DFT results

r2SCAN+rVV10 gives ordered Sn0.75Ge0.25O2 (space group Immm) an average volume per atom of 11 Å³/atom.

r²SCAN gives LaZn9Al2 (space group I41/amd) an average volume per atom of 16 Å³/atom.

r²SCAN gives Sr4Pd5PtP6 (space group Immm) an average volume per atom of 19 Å³/atom.

r²SCAN gives Na3LiTeO5 (space group P-1) an average volume per atom of 12 Å³/atom.

r2SCAN+rVV10 gives AgInGeSe4 (space group I-4) an average volume per atom of 26 Å³/atom.

r2SCAN+U predicts that NiFe2O4 (nickel ferrite) (space group P4122) has an average volume per atom of 10 Å³/atom.

HSE06+D3 gives LaHI2 (space group P63/mmc) an average volume per atom of 28 Å³/atom.

r²SCAN predicts that Y2AsO (space group Pmmn) has an average volume per atom of 21 Å³/atom.

r²SCAN predicts that Th2S3-type titanium(III) oxide has an average volume per atom of 9 Å³/atom. Experimentally, Ti2O3 (R-3c) has a volume of 10.44 Å³/atom (diffraction).

r2SCAN+U predicts that AlMoO4 (space group Cmmm) has an average volume per atom of 10 Å³/atom.

r²SCAN predicts that K3GdI6 (space group P21/c) has an average volume per atom of 45 Å³/atom.

r²SCAN gives ordered ZnTe0.5S0.5 (space group Cm) an average volume per atom of 24 Å³/atom.

r²SCAN predicts that YMoN2 (space group P-1) has an average volume per atom of 12 Å³/atom.

r²SCAN gives NdNiRuGe2 (space group P4/nmm) an average volume per atom of 17 Å³/atom.

r²SCAN gives ordered Ga1.75Al0.25O3 (space group P-1) an average volume per atom of 10 Å³/atom.

r²SCAN gives Ti2Ta3Mo4 (space group I4/mmm) an average volume per atom of 16 Å³/atom.

HSE06+D3 gives Cs5BiO (space group Immm) an average volume per atom of 41 Å³/atom.

r2SCAN+rVV10 gives AsTe (space group Fm-3m) an average volume per atom of 25 Å³/atom.

PBEsol predicts that La2ZnSnBi3 (space group P-4m2) has an average volume per atom of 29 Å³/atom.

r2SCANh predicts that Cu2CoSiO5 (space group C2/m) has an average volume per atom of 11 Å³/atom.

r²SCAN gives Ni3RhSi4 (space group P21/m) an average volume per atom of 12 Å³/atom.

r²SCAN predicts that TiWNi6 (space group Pmm2) has an average volume per atom of 11 Å³/atom.

r2SCAN+U predicts that ZnMnSnO4 (space group P4122) has an average volume per atom of 12 Å³/atom.

r²SCAN predicts that V5S8 (space group C2/m) has an average volume per atom of 17 Å³/atom.

r²SCAN gives ThNiAl (space group P-62m) an average volume per atom of 19 Å³/atom.

r2SCAN+rVV10 gives PbZrO4 (space group P2/c) an average volume per atom of 13 Å³/atom.

r2SCAN+rVV10 gives GaS (gallium(II) sulfide) (space group R-3m) an average volume per atom of 22 Å³/atom. In the lab, GaS (P63/mmc) shows a volume of 21.57 Å³/atom (diffraction).

r2SCAN+rVV10 predicts that NaSn2P2 (space group R-3m) has an average volume per atom of 24 Å³/atom.

r2SCAN+rVV10 gives NiSi3P4 (space group I-42m) an average volume per atom of 17 Å³/atom. In the lab, it shows a volume of 17.22 Å³/atom (diffraction).

r²SCAN gives MgFe2PdO6 (space group R3) an average volume per atom of 10 Å³/atom.

rev-vdW-DF2 predicts that Ho2CCl2 (space group P-3m1) has an average volume per atom of 21 Å³/atom.

r²SCAN predicts that ordered Cd0.75Zn0.25S (space group I-42m) has an average volume per atom of 24 Å³/atom.